With RPBE, we obtain for chalcopyrite MgSiP2 a lattice parameter a of 5.789 Å and a c-axis lattice parameter of 10.341 Å. As measured, it has a = 5.721 Å.
With PBEsol, we obtain for tetragonal Cd3P2 a lattice parameter a of 8.701 Å and a c-axis lattice parameter of 12.221 Å. When it is measured, a = 8.764 Å (tetragonal).
With vdW-DF-cx, we obtain for Mn15Si26 (space group I-42d, tetragonal) a lattice parameter a of 5.460 Å and a c-axis lattice parameter of 64.715 Å. When it is measured, a = 5.531 Å (298 K).
Calculations on Ho-211 (BaHo2CuO5) with B3LYP yield a lattice parameter a of 12.214 Å, a lattice parameter b of 5.687 Å and a c-axis lattice parameter of 7.238 Å. When it is measured, a = 12.182, b = 5.663, c = 7.134 Å (diffraction, on the paper's own axes).
Calculations on CaMn2O4 (space group Pbcm) with revPBE yield a lattice parameter a of 3.304 Å, a lattice parameter b of 10.221 Å and a c-axis lattice parameter of 9.755 Å. Measurements on CaMn2O4 (Pbcm) find a = 3.127, b = 9.899, c = 9.627 Å (2 K, diffraction, on the paper's own axes).
With PBE+D3, we obtain for BaV2O5(SeO3) (space group Pnma, orthorhombic) a lattice parameter a of 13.980 Å, a lattice parameter b of 5.399 Å and a c-axis lattice parameter of 9.050 Å. When it is measured, a = 13.929, b = 5.379, c = 8.985 Å (296 K, diffraction, on the paper's own axes).
With PBE, we obtain for rock-salt TmAs a lattice parameter a of 5.738 Å. Experiment gives it a = 5.711 Å (NaCl type).
With r²SCAN0, we obtain for LiSrAl3N4 (space group P-1, triclinic) a lattice parameter a of 5.807 Å, a lattice parameter b of 7.434 Å, a c-axis lattice parameter of 9.866 Å, an α of 83.62 deg, an interaxial angle β of 76.83 deg and an interaxial angle gamma of 79.59 deg.
With r²SCAN0, we obtain for rock-salt NiO a lattice parameter a of 4.158 Å. When it is measured, a = 4.19 Å (cF8).
Calculations on CaC2-type KO2 with optB88-vdW yield a lattice parameter a of 3.857 Å and a c-axis lattice parameter of 6.656 Å. In the lab, it shows a = 5.7 Å (tI6).
With r2SCAN, we obtain for CuSO4 (space group Pnma) a lattice parameter a of 8.385 Å, a lattice parameter b of 6.662 Å and a c-axis lattice parameter of 4.878 Å. Experiment gives CuSO4 (Pnma) a = 8.409, b = 6.709, c = 4.833 Å (crystal structure refinement, on the paper's own axes).
Calculations on Lu5In3 (space group P63/mcm, hexagonal) with r2SCAN yield a lattice parameter a of 8.846 Å and a c-axis lattice parameter of 6.387 Å.
Calculations on Tl2Hg3Se4 (space group C2/c) with r²SCAN+D4 yield a lattice parameter a of 12.123 Å, a lattice parameter b of 6.966 Å, a c-axis lattice parameter of 13.449 Å and an interaxial angle β of 115.97 deg.
Calculations on rhombohedral B4C with RPBE yield a lattice parameter a of 5.676 Å and a c-axis lattice parameter of 12.182 Å. In experiments on it, a = 5.631, c = 12.144 Å (rhombohedral).
Calculations on Ba2TbNbO6 (space group I4/m, tetragonal) with LDA yield a lattice parameter a of 5.871 Å and a c-axis lattice parameter of 8.423 Å. When it is measured, a = 5.984, c = 8.482 Å (diffraction).
Calculations on wurtzite MgTe (space group P63mc, hexagonal) with PBE yield a lattice parameter a of 4.620 Å and a c-axis lattice parameter of 7.484 Å. Experiment gives MgTe (P63mc) a = 4.53, c = 7.406 Å (wurtzite, 300 K).
Calculations on Ba4Ag3Ge20 (space group Pm-3n, cubic) with HSE06+D3 yield a lattice parameter a of 10.717 Å. Measurements on it find a = 10.847 Å (clathrate type I, 298 K).
With HSE06+D3, we obtain for beta-LiAl a lattice parameter a of 6.187 Å. Experiment gives it a = 6.38 Å (δ (B32)).
Calculations on huntite-type YAl3(BO3)4 with r²SCANh yield a lattice parameter a of 9.264 Å and a c-axis lattice parameter of 7.209 Å. In experiments on YAl3(BO3)4 (R32), a = 9.285, c = 7.23 Å (huntite-type trigonal, 300 K, hexagonal setting, powder X-ray diffraction).
Calculations on RbC8 (space group Fddd) with r²SCAN+D3 yield a lattice parameter a of 4.945 Å, a lattice parameter b of 8.565 Å and a c-axis lattice parameter of 22.397 Å. When it is measured, a = 4.94, c = 22.73 Å (KC8 type, on the paper's own axes).
With r2SCAN, we obtain for InBr (space group Cmcm, orthorhombic) a lattice parameter a of 4.573 Å, a lattice parameter b of 12.417 Å and a c-axis lattice parameter of 4.581 Å. Measurements on it find a = 4.46, b = 12.39, c = 4.73 Å (diffraction, on the paper's own axes).
With vdW-DF-cx, we obtain for Sn2P2Se6 (space group P21/c, monoclinic) a lattice parameter a of 6.831 Å, a lattice parameter b of 7.617 Å, a c-axis lattice parameter of 11.532 Å and an interaxial angle β of 124.63 deg. As measured, it has a = 6.808, b = 7.682, c = 11.667 Å (single crystal, 293 K, single-crystal X-ray diffraction, on the paper's own axes).
Calculations on CdI2-type VCl2 (space group P-3m1) with r2SCAN yield a lattice parameter a of 3.579 Å and a c-axis lattice parameter of 6.109 Å. As measured, it has a = 3.601, c = 5.835 Å (CdI2 type).
Calculations on δ-NbN with BLYP yield a lattice parameter a of 4.479 Å. Experimentally, it has a = 4.388 Å (δ, NaCl type, N-deficient, NbN0.88-NbN0.98).